- γ-GaSe: HSE06 computed band gap 1.84 eV; vs measured: band gap 2.0 eV